Simulation summary

Task: estimate the HSE06 hybrid DFT result for trigonal GaAgS2 (P3m1).
Answer: ω_max(Γ) of the simulation cell 367.1 cm^-1

Q: What does MACE-MPA-0 (machine-learned potential) give for ScBi5Ga2O2 (I4/mmm)?
A: The ω_max(Γ) of the simulation cell is 502.9 cm^-1.

Task: estimate the r2SCAN meta-GGA result for rhombohedral AgF3 (R-3c).
Answer: ω_max(Γ) of the simulation cell 553.6 cm^-1

Task: estimate the DFT (PBEsol) result for monoclinic Ag2CuRbTeSe (Cm).
Answer: ω_max(Γ) of the simulation cell 298.1 cm^-1, mixing energy relative to RbCu3TeSe and RbAg3TeSe in the P3m1 structure -4.646 meV atom⁻¹, orientationally averaged effective hole mass (harmonic average) 0.481 m_e, Hill-averaged shear modulus GH 8.73 GPa, Young's modulus (Voigt–Reuss–Hill average) 21.88 GPa and Poisson's ratio (Voigt–Reuss–Hill average) 0.254

Q: What does r2SCAN meta-GGA give for Li2BiAsO6 (C2)?
A: The ω_max(Γ) of the simulation cell is 670.3 cm^-1.

Q: What does PET-OMat-S (machine-learned potential) give for tetragonal Pd2RuCoSi2 (P-4m2)?
A: The ω_max(Γ) of the simulation cell is 414.4 cm^-1.

Q: What does MACE-MPA-0 (machine-learned potential) give for Ag2Sb2SeS5 (Cm)?
A: The ω_max(Γ) of the simulation cell is 433.2 cm^-1.

Q: What does DFT (PBEsol) give for monoclinic Al2In3Sb5 (Cm)?
A: The ω_max(Γ) of the simulation cell is 304.4 cm^-1.

Q: What does HSE06 hybrid DFT give for tetragonal LuNaKCsF6 (I-4)?
A: The ω_max(Γ) of the simulation cell is 480.1 cm^-1.

Q: What does DFT (PBEsol) give for tetragonal NaCsTe (P4/nmm)?
A: The ω_max(Γ) of the simulation cell is 179.0 cm^-1.

Task: estimate the r2SCAN meta-GGA result for rocksalt CrC (remark: doubtful).
Answer: ω_max(Γ) of the simulation cell 586.4 cm^-1

Task: estimate the PET-MAD-S 1.6+D3(BJ) (machine-learned potential) result for HgGaSeI (P3m1).
Answer: ω_max(Γ) of the simulation cell 260.4 cm^-1

Q: What does PET-OMat-S (machine-learned potential) give for tetragonal PdCu2Ti (P4/mmm)?
A: The ω_max(Γ) of the simulation cell is 222.4 cm^-1.

Task: estimate the rVV10 result for monoclinic CdCN2 (C2/m).
Answer: ω_max(Γ) of the simulation cell 1966 cm^-1

Q: What does r2SCAN meta-GGA give for cubic BiIn (F-43m)?
A: The ω_max(Γ) of the simulation cell is 144.3 cm^-1, the Poisson's ratio (Voigt–Reuss–Hill average) is 0.301, the longitudinal wave speed cL in a polycrystal is 2.894 km s⁻¹, the transverse elastic wave velocity in the polycrystal is 1.543 km s⁻¹ and the Debye temperature from elastic constants is 151.9 K.
Experiment gives BiIn (P4/nmm) a Debye temperature of 139.8 K (calorimetric, low-temperature specific heat).

Task: estimate the DFT (PBEsol) result for tetragonal HgCdTe2 (P-4m2).
Answer: ω_max(Γ) of the simulation cell 147.1 cm^-1 and mixing energy relative to CdTe and HgTe in the F-43m structure 4.658 meV atom⁻¹